Computed values

| formula | symmetry | case | method | remark | result | expt. |
|---|---|---|---|---|---|---|
| ZnCu₂SiS₂Te₂ | No. 5 | - | rMGGAC | - | calculated smallest direct gap 1.448 eV | - |
| Nb₂Mg₂O₇ | No. 12 | - | DFT-HSE06 | - | calculated smallest direct gap 5.110 eV; hole mass (harmonic mean over directions) 1.450 m_e; median energy of the optical transitions 9.705 eV | - |
| Nb₃TaGa₄O₁₆ | No. 5 | - | DFT-HSE06 | - | calculated smallest direct gap 5.013 eV | - |
| KBrCl₆ | No. 12 | +4.5% shear, axes [100] and [010] | revPBE0 | doubtful: the step to a band edge, which was taken from another method's bands, may not hold here | calculated smallest direct gap 4.102 eV | - |
| AlSiO₃ | No. 162 | - | r²SCAN0 | - | calculated smallest direct gap 8.335 eV | - |
| LaLuO3 | Pnma | - | sX-LDA | - | calculated smallest direct gap 6.320 eV | optical gap = 5.6 eV (perovskite) |
| NbLu₃O₇ | No. 63 | constrained to the La₃NbO₇ lattice | DD-RSH-CAM+SOC | - | calculated smallest direct gap 5.474 eV | unstrained NbLu3O7 (alloy, Fm-3m): band gap = 3.8 eV (absorption edge in optical transmission) |
| Ca₂NCl (calcium nitride chloride) | No. 166 | +3% shear, axes [1-100] and [11-20] | HSE06@PBE | - | calculated smallest direct gap 3.628 eV | - |
| stannite HgCu₂SiTe₄ | - | +2% strain along the [100] axis, no transverse cell relaxation | DFT-HSE06 | - | calculated smallest direct gap 0.759 eV; energy relative to the unstrained cell 2.334 meV/atom; uniaxial stress, positive in tension 1.419 GPa | - |
| Al₂Bi₂Li₄Se₃S₅ | No. 1 | constrained to the Li₄Tl₂Al₂Se₃S₅ lattice | DFT-HSE06 | - | calculated smallest direct gap 2.413 eV | - |
| SiSe (silicon monoselenide) | No. 74 | - | HSE06+D3(BJ) | - | calculated smallest direct gap 0.769 eV | - |
| AlCsS₂ | No. 15 | -2.25% strain along the [010] axis, no transverse cell relaxation | PBE0-1/3 | - | calculated smallest direct gap 5.897 eV | - |